Calculated properties

Q: What does AM05 give for yttrium scandium sulfide (YSc₅S₆) (#12) (remark: doubtful: it includes the strain energy of another functional's geometry)?
A: The formation energy is -2.0 eV per atom.

Task: estimate the r2SCAN+D3(BJ) result for Te at the I position (Te_I) in SbSeI (#62) (25% Te).
Answer: calculated widest gap near the Fermi level 1.228 eV and calculated gap between filled and empty levels 0.000 eV
As measured, undoped SbSeI (Pnma) has a band gap of 1.7 eV (powder, diffuse reflectance).

Task: estimate the r²SCAN result for the (010) surface of Zn3STe2 (Imm2) (12.4 Å film).
Answer: electron affinity 3.5 eV

Task: estimate the r²SCAN result for Si at the As position (Si_As) in ZnY₈As₃Te₄ (#166) (1 in 6).
Answer: substitution energy 1.8 eV

Task: estimate the HSE result for SrSeO₄ (#88).
Answer: formation energy -1.8 eV per atom
In the lab, SrSeO4 (P21/c) shows a formation enthalpy of -1143 kJ/mol (298 K).

Q: What does r²SCAN give for Ni₂Ac₄Mg₂O₁₁N (#6) (far pair)?
A: The net spin moment of the cell is 2 μB and the largest spin moment on one atom is 0.630 μB.

Q: What does SevenNet-l3i5 (machine-learned potential) give for Pb at the Al position (Pb_Al) (4-fold site) in intermetallic CaAgAl₆ (#123) (1 in 24)?
A: The substitution energy is 0.7 eV.

Task: estimate the r²SCAN result for a (11-20)-oriented surface of ordered AlP₀.₅Sb₀.₅ (#160) (4.1 Å film).
Answer: calculated band gap 2.1 eV

Q: What does GGA-PBEsol give for a (11-20)-oriented surface of zirconium carbide (Zr₃C₂) (#166) (9.9 Å film)?
A: The work function is 3.1 eV.

Q: What does HSE give for a (101)-oriented surface of t-HfO₂ (11.7 Å film)?
A: The ionization potential is 7.7 eV.

Q: What does GGA-PBEsol give for a (101)-cut slab of intermetallic BaPt₄Al₄ (about 8 Å thick (on the ordered crystal's own axes), with Ga for the outermost Al)?
A: The mean distance to the nearest neighbour is 2.516 Å, the height between the outermost atoms is 7.140 Å and the distance from a replaced site to the nearest atom of the rest of the film is 2.464 Å.

Task: estimate the HISS result for neutral antisite Ga on the Zn sublattice (Ga_Zn) (site 3 of 3) in strontium zinc gallium germanide (Sr₂Zn₄Ga₃Ge) (#21) (30-atom cell).
Answer: density of states within about 0.4 eV of the Fermi level 0.279 states/eV per atom

Task: estimate the r²SCAN result for neutral antisite Mg on the Cu sublattice (Mg_Cu) in magnesium copper antimonide (MgCuSb) (#36) (24-atom cell, from the pure elements).
Answer: formation energy 0.7 eV

Q: What does HISS give for a neutral Y vacancy defect (Vac_Y) (11-fold site) in intermetallic Y₆Ga₂Al (#189) (27-atom cell)?
A: The density of states within about 0.4 eV of the Fermi level is 0.772 states/eV per atom.

Task: estimate the HISS result for MgNi2Al (Fm-3m).
Answer: density of states within about 0.2 eV of the Fermi level 0.365 states/eV per atom and mean Fermi velocity 8.943 10⁵ m/s

Q: What does HSE give for Sb at the Se position (Sb_Se) in NbNa₃S₂Se₂ (#42) (1 in 8)?
A: The calculated widest gap near the Fermi level is 0.817 eV, the calculated gap between filled and empty levels is 0.725 eV, the net spin moment of the cell is 1 μB and the largest spin moment on one atom is 0.467 μB.

Q: What does r²SCAN give for a (100) film of SrZn2As2 (about 8 Å thick (on the ordered crystal's own axes), with Sb for the outermost As)?
A: The work function is 3.7 eV.

Task: estimate the r2SCAN+SOC result for Sc₃SbSe₂ (#15) (remark: doubtful: it includes the strain energy of another functional's geometry).
Answer: formation energy -1.6 eV per atom

Q: What does vdW-DF3-opt2 give for a (100)-oriented surface of lanthanum scandium bismuth antimonide (La₂Sc₂BiSb) (#107) (6.8 Å film)?
A: The density of states within about 0.2 eV of the Fermi level is 1.692 states/eV per atom.

Q: What does BLYP give for Hf at the Ta position (Hf_Ta) (site 1 of 2) in bismuth tantalum oxide (Bi₄Ta₂O₁₁) (#2) (1 in 4) (remark: doubtful: it includes the strain energy of another functional's geometry)?
A: The substitution energy is 0.4 eV.

Q: What does optB88-vdW give for the (10-11) surface of Ir2Rh (P-3m1) (11.0 Å film) (remark: doubtful: it includes the strain energy of another functional's geometry)?
A: The surface energy is 3.1 J/m².

Q: What does r2SCAN+SOC give for a (110)-oriented surface of intermetallic ScTi₄Ir₅ (#123) (8.3 Å film)?
A: The work function is 4.4 eV.

Q: What does r²SCAN give for Hg at the Au position (Hg_Au) in intermetallic YRhAuAg (#47) (1 in 8)?
A: The substitution energy is 1.0 eV.

Task: estimate the HLE16 result for Mn at the Cd position (Mn_Cd) (site 4 of 5) in cadmium mercury telluride (Cd₅HgTe₆) (#1) (1 in 10).
Answer: net spin moment of the cell 5.003 μB and largest spin moment on one atom 4.547 μB